First-principles data

- ordered Mg₀.₅Hg₀.₂₅Zn₀.₂₅S (I4̄2m), +2.25% [100]/[001] shear strain: r2SCANh theoretical electronic band gap 2.8 eV
- ReCl₆ (rhenium hexachloride) (P3̄1m): DFT (LDA) theoretical electronic band gap 0.0 eV
- GeC (germanium carbide) (R3m), cell parameters taken from SiC: DFT (PBEsol) theoretical electronic band gap 2.0 eV
- Ge₃S₂Te₄ (P3m1): r2SCAN+D3(BJ) theoretical electronic band gap 0.0 eV
- Hf₂ZrSnS₈ (P1): r2SCANh theoretical electronic band gap 1.5 eV
- Hf3WS6Se2 (C2/m): hybrid DFT (HSE06) theoretical electronic band gap 0.0 eV
- Sr₃V₂O₈ (strontium orthovanadate) (C2), (001)-plane biaxial strain: +1.6%: DFT (PBEsol) theoretical electronic band gap 3.6 eV [lab value: unstrained Sr3V2O8 (R-3m): band gap 3.75 eV (powder, UV-vis diffuse reflectance)]
- K2CuC2O6 (Fdd2), at 6 GPa: hybrid DFT (HSE06) theoretical electronic band gap 4.0 eV